DFT-r2SCAN run on MoN (space group No. 194) finished: volume = 10.0 Å³ per atom [measured: MoN (P63mc): volume 10.01 Å³/atom (diffraction)]
SevenNet-l3i5 (machine-learned potential) run on Hf6Co3NiSi6 (space group No. 8) finished: energy of formation = -0.88 eV per atom
DFT-PBEsol run on Ge (space group No. 164), neutral Ge interstitial (Ge_{i}), 36-atom simulation cell finished: largest shift of a host atom = 0.110 Å
DFT-PBEsol run on (110)-oriented β-Sn surface (space group No. 141), film 8.2 angstroms in thickness finished: mean distance to the nearest neighbour = 2.981 Å, distance between the film's outermost nuclei = 6.224 Å, shortest distance between two atoms = 2.981 Å